{"compound": "YGaN2", "space_group": "P4/mmm", "method": "GGA-PBE", "bulk elastic modulus [GPa]": 153}
{"compound": "CdZnS2", "space_group": "P-4m2", "method": "LDA", "bulk elastic modulus [GPa]": 77}
{"compound": "Zr3Si3N8", "space_group": "R3", "method": "PET-OMat-S (machine-learned potential)", "bulk elastic modulus [GPa]": 148}
{"compound": "SnS", "space_group": "P-6m2", "method": "GGA-PBEsol", "bulk elastic modulus [GPa]": 51, "measured": "SnS (Pnma): bulk modulus = 36.6 GPa (synchrotron powder XRD under pressure)"}
{"compound": "W3Mo5", "space_group": "C2/m", "method": "PET-OMAD-S (machine-learned potential)", "bulk elastic modulus [GPa]": 273}
{"compound": "Mg3S2Se", "space_group": "P3m1", "system": "at 3 GPa", "method": "GGA-PBEsol", "bulk elastic modulus [GPa]": 66}
{"compound": "In3P2As", "space_group": "I-4m2", "method": "MACE-MPA-0 (machine-learned potential)", "bulk elastic modulus [GPa]": 64}
{"compound": "Ca2Hg3Si", "space_group": "R-3m", "method": "SevenNet-0 (machine-learned potential)", "bulk elastic modulus [GPa]": 43}
{"compound": "Cu3Au-type TiZn3", "method": "GGA-PBEsol", "bulk elastic modulus [GPa]": 116}
{"compound": "cubic perovskite CsMgF3", "method": "WC", "bulk elastic modulus [GPa]": 69}
{"compound": "InScO3", "space_group": "P6_3/mmc", "method": "PET-MAD-S 1.6 (machine-learned potential)", "bulk elastic modulus [GPa]": 167}
{"compound": "Pb3C2Ge", "space_group": "I-4m2", "method": "PET-MAD-S 1.6 (machine-learned potential)", "bulk elastic modulus [GPa]": 63}
{"compound": "wurtzite MgSe", "space_group": "P63mc", "method": "MACE-MPA-0+D3(BJ) (machine-learned potential)", "bulk elastic modulus [GPa]": 51, "measured": "MgSe (Fm-3m): bulk modulus = 62.8 GPa (powder, energy-dispersive X-ray diffraction under pressure)"}
{"compound": "HfZr2N3", "space_group": "I4/mmm", "method": "PET-OMat-S (machine-learned potential)", "bulk elastic modulus [GPa]": 240}
{"compound": "TaMo3C4", "space_group": "Cmmm", "method": "PET-OMAD-S (machine-learned potential)", "bulk elastic modulus [GPa]": 324}
{"compound": "FeNiSi4", "space_group": "P4/mmm", "method": "PET-OMat-S (machine-learned potential)", "bulk elastic modulus [GPa]": 144}
{"compound": "CaPbTi2O6", "space_group": "Pmm2", "method": "SevenNet-0 (machine-learned potential)", "bulk elastic modulus [GPa]": 66}
{"compound": "KLiTi4O8", "space_group": "F-43m", "method": "MACE-MPA-0 (machine-learned potential)", "bulk elastic modulus [GPa]": 129}
{"compound": "Ga3As2Sb", "space_group": "I-4m2", "method": "GGA-PBEsol", "bulk elastic modulus [GPa]": 61}
{"compound": "Hg2SSe", "space_group": "P-4m2", "method": "CHGNet 0.3.0 (machine-learned potential)", "bulk elastic modulus [GPa]": 44}
{"compound": "fluorite CaF2", "method": "GGA-PBEsol", "bulk elastic modulus [GPa]": 87, "measured": "bulk modulus = 86 GPa (fluorite, equation of state)"}
{"compound": "Ga3AlAs2Bi2", "space_group": "P3m1", "method": "PET-MAD-S 1.6 (machine-learned potential)", "bulk elastic modulus [GPa]": 52}
{"compound": "YSc2Ga2N5", "space_group": "R3m", "method": "PET-OMat-S (machine-learned potential)", "bulk elastic modulus [GPa]": 181}
{"compound": "Cd4Be2S3Se3", "space_group": "P3m1", "method": "MACE-MPA-0 (machine-learned potential)", "bulk elastic modulus [GPa]": 55}
{"compound": "La2FeAlO6", "space_group": "R-3", "method": "SevenNet-l3i5 (machine-learned potential)", "bulk elastic modulus [GPa]": 143}
{"compound": "CoPt", "space_group": "P6_3/mmc", "method": "PET-OMat-S (machine-learned potential)", "bulk elastic modulus [GPa]": 201}
{"compound": "GaAlBN3", "space_group": "P3m1", "method": "MACE-MPA-0 (machine-learned potential)", "bulk elastic modulus [GPa]": 215}
{"compound": "rock-salt GaN", "space_group": "Fm-3m", "method": "MS2", "bulk elastic modulus [GPa]": 246, "measured": "bulk modulus = 208 GPa (NaCl type, high-pressure phase, equation-of-state fit, high-pressure X-ray diffraction)"}
{"compound": "Hf3ZrN4", "space_group": "I4/mmm", "method": "PET-OMat-S (machine-learned potential)", "bulk elastic modulus [GPa]": 251}
{"compound": "InGaPAs", "space_group": "R3m", "method": "GGA-PBE", "bulk elastic modulus [GPa]": 59}
{"compound": "Ag2Y", "space_group": "Fd-3m", "system": "same cell size and shape as Li2Y", "method": "LDA", "bulk elastic modulus [GPa]": 61}
{"compound": "Ag2CoSn", "space_group": "F-43m", "method": "MACE-MPA-0 (machine-learned potential)", "bulk elastic modulus [GPa]": 100}